Calculated properties

Compound; Symmetry; Theory; Result; experimental value
TiVP; Pnma, No. 62; r2SCAN+rVV10; "crystal density 5.30 g/cc; E_coh per atom 5.40 eV/atom; D(EF) 0.411 per eV per atom"; -
stillwellite-type SrBPO5; -; HSE06; V/N 11.7 Å^3/atom; volume = 11.75 Å³/atom (diffraction)